DFT results

L12 Pt3Mn [Pm-3m] was studied in PBE, where its D(E) averaged from about 0.2 eV below to about 0.2 eV above E$_F$ equals 0.811 states/eV per atom, its near-E$_F$ spin polarization equals 21.62 % and its maximum spin magnetic moment on a single atom equals 3.807 Bohr magnetons. Measurements on it find an ordered moment of 3.64 μB (Cu3Au type, for Mn, ordered state).
Ca$_2$FeCoO$_6$ [#225] was studied in LDA, where its formation energy from the elements equals -2.18 eV/atom.
Within PBEsol, Sr$_6$CGeO$_2$ [#44] is found to have a formation energy from the elements of -1.11 eV/atom.
Ga3AlAs4 [Pmm2] (-1% biaxial strain in the (100) plane) was studied in PET-OMAD-S (machine-learned potential) (remark: without LO-TO splitting), where its top zone-centre optical mode equals 360 1/cm.
Within PBE, WAl [#123] is found to have a density ρ of 11.26 g/cm^3, an average distance from each atom to its closest neighbor of 2.717 Å, a cell length a of 2.717 Å, a cell length c of 4.211 Å and a mean distance d$_{avg}$ of the 12 nearest atoms from the W site of 2.806 Å.
Within r2SCAN, CoAgAl$_2$ [#123] is found to have a D(E) averaged from about 0.2 eV below to about 0.2 eV above E$_F$ of 0.230 states/eV per atom, a mean carrier speed at the Fermi energy of 8.628 10⁵ m/s, a near-E$_F$ spin polarization of 18.08 % and a maximum spin magnetic moment on a single atom of 0.776 Bohr magnetons.
Within PBEsol, Si5Ge7 [C2] is found to have a volume of 19.2 Å3/atom.
Zr2TaNb2N5 [Imm2] (+1% uniaxial strain along [100]) was studied in r2SCAN, where its calculated energy gap equals 0.00 eV.
Within PBE, Ti$_2$GaAl [#47] (under biaxial strain of +1% in the (001) plane) is found to have a cell length a of 2.853 Å, a unit cell dimension b of 4.070 Å, a cell length c of 5.587 Å, a density ρ of 4.925 g/cm^3, an average distance from each atom to its closest neighbor of 2.791 Å and a d$_{min}$(Ga–first shell) of 2.794 Å.
Ge$_7$Si [#12] (+1% equibiaxial strain in (001), other strain components zero) was studied in LDA, where its calculated minimum direct band gap equals 0.289 eV.
Within revPBE, CrFeB$_2$ [#109] (uniaxial strain ∥ [110]: +2%) is found to have a D(E) averaged from about 0.2 eV below to about 0.2 eV above E$_F$ of 0.546 states/eV per atom, a near-E$_F$ spin polarization of -15.34 % and a maximum spin magnetic moment on a single atom of 1.642 Bohr magnetons.
Within PBEsol, Cd3ZnSe4 [P21] (+1% uniaxial strain along [001]) is found to have a directional harmonic mean hole mass ⟨1/m$_h$*⟩⁻¹ of 0.184 m_e, a strain energy of 0.321 meV atom⁻¹ and a σ (uniaxial, tension positive) of 0.481 GPa.
ZnAg$_3$ [#65] was studied in LDA (remark: without LO-TO splitting), where its top zone-centre optical mode equals 214 1/cm.
Within rev-vdW-DF2, Ge$_2$SbScTe$_5$ [#156] (uniaxial strain ∥ [1$\bar{1}$00]: +1%) is found to have a cell length a of 4.244 Å, a cell length c of 17.01 Å, a density ρ of 5.985 g/cm^3, an average distance from each atom to its closest neighbor of 2.929 Å, a d$_{min}$(Ge–first shell) of 2.903 Å and a longest Ge–X distance (X = first-shell neighbor) of 3.109 Å.
Cu2Sb [P4/nmm] (+0.75% biaxial strain in the (001) plane) was studied in PET-OMAD-S (machine-learned potential), where its volume equals 15.9 Å3/atom. In experiments on unstrained Cu2Sb (P4/nmm), the volume is 16.28 Å³/atom (diffraction).
Within PBE, a 2D form of TaMoSe$_4$ is found to have a cell length a of 3.406 Å, a unit cell dimension b of 5.908 Å, an average distance from each atom to its closest neighbor of 2.570 Å and a thickness excluding van der Waals radii of 3.352 Å.
NaYAsBr [R3m] (at 6 GPa) was studied in LDA, where its cell length a equals 4.002 Å, its cell length c equals 19.19 Å, its density ρ equals 4.991 g/cm^3, its average distance from each atom to its closest neighbor equals 2.745 Å, its d$_{min}$(Na–first shell) equals 2.759 Å and its longest Na–X distance (X = first-shell neighbor) equals 2.879 Å.
Within vdW-DF-cx, W$_4$Ni$_3$ [#42] (remark: doubtful: it includes the strain energy of another functional's geometry) is found to have a formation energy from the elements of 0.10 eV/atom.
Within PBE, Ga$_2$AlAs$_3$ [#119] is found to have a formation energy from the elements of -0.39 eV/atom.
Within PBE, Sc$_2$Ge$_2$Se$_5$ [#164] is found to have an electron effective mass of 0.25 m_e.
fluorite-type cobalt disilicide (at 6 GPa) was studied in PBE, where its volume equals 12.4 Å3/atom. Measurements on CoSi2 (Fm-3m) at ambient pressure find a volume of 12.87 Å³/atom (diffraction).
Within PBEsol, Al$_2$InGaO$_6$ [#146] (uniaxial strain ∥ [11$\bar{2}$0]: -0.8%) is found to have an electron effective mass of 0.31 m_e.
lithium niobite [#194] (at 1.5 GPa) was studied in r2SCAN, where its directional harmonic mean hole mass ⟨1/m$_h$*⟩⁻¹ equals 0.657 m_e.
Within rSCAN, a 2D form of CaZnCl$_4$ is found to have a conduction band minimum below the vacuum level of 3.45 eV.